Computed values

According to hybrid DFT (HSE06), the monoclinic Ba2CaWO6 (010) surface (C2/m) (8.8 Å thick film) has a theoretical electronic band gap of 3.68 eV. In the lab, bulk Ba2CaWO6 (I4/m) shows an optical gap of 3.6 eV (at room temperature, from the onset of optical absorption).
At the hybrid DFT (HSE06) level, C_Ge (site 2 of 2) in rhombohedral SnGe2Si9 (R3) (1 of 8 replaced) shows a length of lattice vector a of 6.724 angstrom, a unit-cell parameter c of 19.24 angstrom, a ⟨d⟩ from the doped site to its 4 NNs of 2.007 angstrom and a per-atom volume change ΔV/V0 of -2.863 %.
At the SCAN+rVV10 level, monoclinic RuAg2SOF4 (Cm) shows an average volume per atom of 14.2 Å³/atom.
At the hybrid DFT (HSE06) level, the (110) surface of ZrMnRh2 (Fm-3m) (6.6 Å film) shows a WF of 4.26 eV.